Computed values

- Pb3Zr2TiO9 in No. 156: TPSSh calculated largest gap near EF 3.692 eV, calculated occupied-unoccupied gap 3.692 eV
- ScInAlN3 in P2/m: DD-RSH-CAM calculated largest gap near EF 2.526 eV, calculated occupied-unoccupied gap 2.526 eV
- Sn2Ge3SiN8 in No. 160: r²SCANh calculated largest gap near EF 2.730 eV, calculated occupied-unoccupied gap 2.730 eV
- In6Ga2PtO8 in No. 225, lead dopant on an indium site, 1 out of 12: DFT-PBEsol calculated largest gap near EF 0.284 eV, calculated occupied-unoccupied gap 0.000 eV
- GaAlSb2 in R3m, Sn substituting for Ga (site 2 of 2), 1 in 8: DFT-HSE06 calculated largest gap near EF 0.716 eV, calculated occupied-unoccupied gap 0.000 eV
- InGa3Se4Te2 in No. 8, neutral fluorine in an interstitial position, 30-atom supercell: WC calculated largest gap near EF 0.630 eV, calculated occupied-unoccupied gap 0.000 eV
- Bi2OS2 in No. 36: r²SCAN+rVV10 calculated largest gap near EF 1.696 eV, calculated occupied-unoccupied gap 1.696 eV; vs observed: Bi2OS2 (P4/nmm): optical gap = 0.99 eV (from a Tauc plot that assumes a direct transition, at an unstated temperature, by diffuse reflectance, on a powder)
- potassium μ-oxo-bis(pentachlororuthenate(IV)) (K4Ru2OCl10) in No. 139: GW (G₀W₀@r²SCAN) calculated largest gap near EF 2.681 eV, calculated occupied-unoccupied gap 2.681 eV
- Sc2InAl3N6 in No. 164, neutral scandium antisite on the aluminum site (site 2 of 2), 48-atom supercell: B1WC calculated largest gap near EF 2.239 eV, calculated occupied-unoccupied gap 2.239 eV
- yttrium orthoaluminate (YAlO3) in No. 62, iron dopant on an aluminum site, 1 out of 8: r²SCAN+rVV10 calculated largest gap near EF 1.993 eV, calculated occupied-unoccupied gap 1.993 eV
- Sr2ZnS3 in No. 62, phosphorus dopant on a sulfur site (site 2 of 3), 1 out of 24: DD-r²SCANH (remark: doubtful) calculated largest gap near EF 1.955 eV
- Li2HgSnTe4 in I-42m: DFT-HSE06 calculated largest gap near EF 1.246 eV, calculated occupied-unoccupied gap 1.246 eV